Compound & Symmetry & System & Theory & Result & measured \\
\hline
monoclinic LiGeF5 & C2/c, monoclinic & - & r²SCAN & atomic volume 12.2 Å³/atom & - \\
orthorhombic Zn3WN4 & Pmn21, orthorhombic & - & r²SCAN & ε_∞ (r2SCAN) 6.26 & - \\
cubic SrTiO3 & Pm-3m & - & DD-RSH-CAM with spin-orbit coupling & calculated electronic band gap 4.32 eV & band gap = 3.25 eV (perovskite, indirect) \\
AgCuHgSnTe4 & I-4 & - & HSE06+D3 & net magnetic moment μ 0.00 Bohr magnetons per atom & - \\
orthorhombic Sc3Se & Pnma, orthorhombic & (121) facet & r²SCAN & surface energy γ 1.14 J m-2 & - \\
Nb & Im-3m & - & r²SCAN+rVV10 & rigidity modulus 26 GPa; tensile modulus 76 GPa & shear modulus = 37.5 GPa (bcc, polycrystal, 298 K, commercial purity), Young's modulus = 105 GPa (293 K, isotropic aggregate) \\
tetragonal Ag16Al7B8AsO32 & I-4, tetragonal & - & HSE06 & volumetric mass density 6.03 g cm⁻³; ΔE vs. competing phases 136 meV atom⁻¹ & - \\
triclinic Mg2WMoO6 & P1, triclinic & - & r²SCAN+U & volumetric mass density 6.39 g cm⁻³; ΔE vs. competing phases 58 meV atom⁻¹ & - \\
monoclinic Ag3P11 & Cm, monoclinic & - & r²SCAN & atomic volume 20.5 Å³/atom & volume = 20.31 Å³/atom (diffraction) \\
Zr27Ti26C54Se & P-1 & no spin & r²SCAN & volumetric mass density 5.85 g cm⁻³; atomization energy per atom 7.24 eV per atom; N(E_F) 0.134 per eV per atom & - \\
cubic MoSi15F64 & P-43m, cubic & - & rev-vdW-DF2 & atomic volume 16.1 Å³/atom & - \\
tetragonal Li2CdTiO4 & I-42m, tetragonal & - & r²SCAN & rigidity modulus 30 GPa; tensile modulus 79 GPa & - \\
Ca3Ga2Si3O12 & Ia-3d & - & r²SCAN & net magnetic moment μ 0.00 Bohr magnetons per atom & - \\
B1 titanium monocarbide & - & - & r²SCAN, for its lowest face & surface energy 1.78 J m-2; electron work function 4.61 eV & work function = 3.5 eV \\
tetragonal ReBe4Cd3Sn8P16 & I-4, tetragonal & - & r²SCAN & bulk elastic modulus 72 GPa & - \\
cubic TaOs & Pm-3m, cubic & - & r²SCAN & ΔH_f -0.26 eV per atom & - \\
orthorhombic K2NaFeO3 & Cmme, orthorhombic & - & r²SCAN & rigidity modulus 29 GPa; tensile modulus 74 GPa & - \\
rhombohedral TiVO3 & R-3, rhombohedral & - & r²SCAN+U & volumetric mass density 4.65 g cm⁻³; ΔE vs. competing phases -29 meV atom⁻¹ & - \\
tetragonal Rb3W2N5 & I41, tetragonal & (120) facet & r²SCAN & surface energy γ 0.98 J m-2 & - \\
ZnMoO4 & P2/c & - & r²SCAN & ε_∞ (r2SCAN) 5.39 & - \\
SrYPd2 & P4/mmm & - & r²SCAN & net magnetic moment μ 0.00 Bohr magnetons per atom & - \\
orthorhombic MgInAlO4 & Cmcm, orthorhombic & - & r²SCAN & net magnetic moment μ 0.00 Bohr magnetons per atom & - \\
tetragonal Ca3Al2O6 (C3A) & I4/mmm, tetragonal & (001) facet & r²SCAN+rVV10 & valence band maximum below the vacuum level 4.46 eV & - \\
tetragonal Cs2SrBr4 & I4/mmm, tetragonal & - & r²SCAN & calculated electronic band gap 4.85 eV & - \\